triclinic C18H14O2S2 in P-1, triclinic by PET-MAD-S 1.6+D3(BJ) (machine-learned potential) => lowest zone-centre optic mode frequency (negative when imaginary) 49.14 cm^-1
trigonal C4Mo2SiTi in P3m1, trigonal by HSE06 => lowest zone-centre optic mode frequency (negative when imaginary) 42.85 cm^-1
Pd6Te in R-3m by GFN1-xTB (tight binding) => lowest zone-centre optic mode frequency (negative when imaginary) 70.17 cm^-1
triclinic C4H4O2 in P-1, triclinic, 2 GPa by rVV10 => lowest zone-centre optic mode frequency (negative when imaginary) 87.98 cm^-1
Sr2CoPO6 in Fm-3m by PET-OMat-S (machine-learned potential) => lowest zone-centre optic mode frequency (negative when imaginary) 87.38 cm^-1
trigonal ordered In0.5Sc0.5BN2 in P3m1, trigonal by MACE-MPA-0 (machine-learned potential) => lowest zone-centre optic mode frequency (negative when imaginary) -36.62 cm^-1
orthorhombic CoPd2 in Immm, orthorhombic by SevenNet-0 (machine-learned potential) => lowest zone-centre optic mode frequency (negative when imaginary) 107.8 cm^-1
TaMoSi3C5 in P3m1 by PET-OMat-S (machine-learned potential) => lowest zone-centre optic mode frequency (negative when imaginary) 51.71 cm^-1
BaCa3Ni6Cu2 in R3m by MACE-MPA-0 (machine-learned potential) => lowest zone-centre optic mode frequency (negative when imaginary) 67.83 cm^-1
monoclinic C2H4N2S2 in P2_1/c, monoclinic, 4 GPa by HSE06+D3(BJ) => lowest zone-centre optic mode frequency (negative when imaginary) 88.39 cm^-1
trigonal AsGa5InSb5 in P3m1, trigonal by SevenNet-l3i5 (machine-learned potential) => lowest zone-centre optic mode frequency (negative when imaginary) 23.78 cm^-1
L10 NiFe in P4/mmm, +2.25% uniaxial strain along [110] by PBEsol => lowest zone-centre optic mode frequency (negative when imaginary) 204.8 cm^-1
rhombohedral ordered Mg0.75Zn0.25S0.25Te0.75 in R3m, rhombohedral by HSE06 => lowest zone-centre optic mode frequency (negative when imaginary) 61.44 cm^-1
BN in F-43m, -2% biaxial strain in the (111) plane by PBEsol => lowest zone-centre optic mode frequency (negative when imaginary) 1056 cm^-1, ε∞ (isotropic average) 4.602, n_avg (long-wavelength limit, mean over directions) 2.145, refractive index difference ne − no 0.032; vs observed: unstrained BN (cubic, F-43m): electronic permittivity = 4.5 (300 K); unstrained BN (hexagonal layered (hBN), P63/mmc): size of the birefringence = 0.9 (single crystal, at 250 nm, optically negative, imaging spectroscopic ellipsometry); unstrained BN (zincblende, F-43m): refractive index = 2.1 (300 K)
trigonal AsGa3PSb in P3m1, trigonal by PET-OMat-S (machine-learned potential) => lowest zone-centre optic mode frequency (negative when imaginary) 44.89 cm^-1
tetragonal CuS2Y in P-4m2, tetragonal by vdW-DF2 => lowest zone-centre optic mode frequency (negative when imaginary) 47.71 cm^-1